First-principles data

According to HSE, BaAl2Te4 in P4/nbm, tetragonal has a volume of 35.7 Å³ per atom. As measured, it has a volume of 34.77 Å³/atom (diffraction).

At the r²SCAN level, Mo2C in I4/mcm, tetragonal shows a volume of 11.7 Å³ per atom.

According to GGA-PBEsol, Y2Ni8SiGe in Immm has a volume of 13.3 Å³ per atom.

At the PET-MAD-S 1.6 (machine-learned potential) level, Au4In4SnBi3 in Pm, monoclinic shows a volume of 25.6 Å³ per atom.

According to HSE, LaYPo2 in P4/mmm, tetragonal has a volume of 33.9 Å³ per atom.

At the GGA-PBEsol level, W2Co3Cu2Ni in C2 shows a volume of 11.8 Å³ per atom.

At the r²SCAN level, Sn6Se5 in C2/m, monoclinic shows a volume of 27.5 Å³ per atom.

At the GGA-PBEsol level, CdZn2S3 in Cmc2_1, orthorhombic shows a volume of 20.9 Å³ per atom.

According to GGA-PBEsol, BaW2O6 in C2/m, monoclinic has a volume of 15.0 Å³ per atom.

At the rVV10 level, Sb2SSeTe in Cm shows a volume of 29.4 Å³ per atom.

According to HSE, half-Heusler ZrRhSb has a volume of 20.5 Å³ per atom.

At the GGA-PBEsol level, CsPbBiCl6 in P312 shows a volume of 38.2 Å³ per atom.

At the r²SCAN level, HfZrNiGeSi in Cm, monoclinic shows a volume of 16.1 Å³ per atom.

According to PET-OMat-S (machine-learned potential), MgCdS2 in P-4m2, tetragonal has a volume of 24.6 Å³ per atom.

According to r²SCAN, Ru6TaMo5Ni4 in Fmm2, orthorhombic has a volume of 13.7 Å³ per atom.

At the GGA-PBEsol level, BaAg2Al in R-3m shows a volume of 25.9 Å³ per atom.